With HSE06@PBE, we obtain for MgCdZn2Te4 (Cm) a theoretical smallest direct gap of 2.064 eV.

Calculations on MgSe$_{2}$O$_{5}$ (C2/c, no. 15) with HSE06@PBE yield a theoretical smallest direct gap of 4.941 eV.

Calculations on TiSrO$_{3}$ (P4mm, no. 99) with PBEsol yield a theoretical smallest direct gap of 2.252 eV. Measurements on TiSrO3 (perovskite, Pm-3m) find a smallest direct gap of 3.75 eV (ellipsometry).

With HSE06@PBE, we obtain for Al$_{2}$GaInO$_{6}$ (Cm, no. 8) ((100) biaxial strain, ε = +4.5%) a theoretical smallest direct gap of 4.323 eV.

With HSE06@PBE, we obtain for SnZnO$_{3}$ (C2/m, no. 12) a theoretical smallest direct gap of 3.326 eV. Experiment gives SnZnO3 (R-3) a band gap of 3.7 eV (powder, optical absorption).

Calculations on Tl3AsS3 (R3m) (at 1 GPa) with GLLB-SC yield a theoretical smallest direct gap of 1.470 eV.

Calculations on Al$_{2}$In$_{3}$As$_{5}$ (Cm, no. 8) ((100) biaxial strain, ε = +3%) with PBE (remark: doubtful: the gap is so narrow that the bands may be crossed or inverted) yield a theoretical smallest direct gap of 0.124 eV.

With SCAN, we obtain for Hf2TiO6 (I4/mmm) (at 8 GPa) a theoretical smallest direct gap of 1.946 eV.